InGa7Se6S2 in P3m1 (at 1 GPa) was studied in HSE06+D3(BJ), where its theoretical smallest direct gap equals 1.787 eV.
Within GGA-PBEsol, zincblende magnesium selenide (at 1.5 GPa) is found to have a compression modulus of 54 GPa. As measured, MgSe (Fm-3m) has a bulk modulus of 62.8 GPa (powder, energy-dispersive X-ray diffraction under pressure).